Computed values

r2SCAN predicts that rhombohedral GdBO3 (R-3c, #167) has a volume of 12.4 Å³/atom. In the lab, GdBO3 (P63/mmc) shows a volume of 12.60 Å³/atom (diffraction).
r2SCAN gives tetragonal Ta2OsHg (P4/nmm, #129) a volume of 17.8 Å³/atom.
r2SCAN+rVV10 predicts that rhombohedral YAg3Te3 (R-3, #148) has a volume of 27.2 Å³/atom.
r2SCANh predicts that rhombohedral PbLa7GaAl7O24 (R3, #146) has a volume of 11.0 Å³/atom.
r2SCAN gives rhombohedral SrCa2(OH)F5 (R-3m, #166) a volume of 13.6 Å³/atom.
r2SCAN predicts that matlockite-type CaClF has a volume of 17.1 Å³/atom. As measured, it has a volume of 17.23 Å³/atom (diffraction).
r2SCAN+rVV10 gives rhombohedral Bi3SbTe6 (R-3m, #166) a volume of 34.5 Å³/atom.
r2SCAN predicts that monoclinic Ta4W2C5 (C2/m, #12) has a volume of 11.5 Å³/atom.
r2SCAN+U predicts that Li6MnO4 (P42/nmc) has a volume of 9.2 Å³/atom.
r2SCAN+rVV10 predicts that Hg3CdIn3Ga3Sn4P14 (C2) has a volume of 24.0 Å³/atom.
SCAN gives rhombohedral Ti3Cd2C2 (R-3m, #166) a volume of 14.2 Å³/atom.
r2SCAN gives ScB4 (P4/mbm) a volume of 9.4 Å³/atom.
r2SCAN gives Ca3Ho3MnBi2 (P-62m) a volume of 30.5 Å³/atom.
r2SCAN predicts that tetragonal Ti8Mn2Fe3Ir3Pb2 (I4/mmm, #139) has a volume of 16.5 Å³/atom.
r2SCAN+rVV10 gives LaOBr (P4/nmm) a volume of 21.2 Å³/atom. In the lab, it shows a volume of 21.31 Å³/atom (diffraction).
HSE06 gives Hf2TaO5N (P21/c) a volume of 11.2 Å³/atom.
HSE06 gives orthorhombic ordered BeTe0.25Se0.75 (Pmn21, #31) a volume of 18.3 Å³/atom.
r2SCAN predicts that trigonal Bi2MgO6 (P-31m, #162) has a volume of 12.9 Å³/atom.
PBEsol gives orthorhombic Th2RhCu2 (Cmcm, #63) a volume of 20.4 Å³/atom.
rev-vdW-DF2 gives TiNb2MoO10 (P21/m) a volume of 13.7 Å³/atom.
r2SCAN gives orthorhombic ReIrAl3 (Cmcm, #63) a volume of 13.9 Å³/atom.
r2SCAN predicts that La2TbAu2As4 (P4/nmm) has a volume of 23.8 Å³/atom.
r2SCAN gives Nb2CoSi2 (C2/m) a volume of 14.2 Å³/atom.
r2SCAN+rVV10 predicts that BiSb3S6 (Pmc21) has a volume of 24.7 Å³/atom.
r2SCAN gives Mg2HfTiN4 (Cm) a volume of 10.5 Å³/atom.
r2SCAN predicts that Li2NiAl (F-43m) has a volume of 12.7 Å³/atom.
r2SCAN gives hexagonal AlHf4N3 (P63/mmc, #194) a volume of 13.6 Å³/atom.
r2SCAN gives monoclinic RbKLi2Mn4As4 (Cm, #8) a volume of 23.5 Å³/atom.
r2SCAN predicts that orthorhombic Ni6Ag3Cd2In13 (Amm2, #38) has a volume of 19.5 Å³/atom.
r2SCAN gives Na3Ga3Te2O12 (P2) a volume of 12.8 Å³/atom.
r2SCAN+rVV10 gives tetragonal CoZn3 (I4/mmm, #139) a volume of 12.5 Å³/atom.
r2SCAN predicts that tetragonal Y3Mn2Co4 (I41/amd, #141) has a volume of 16.4 Å³/atom.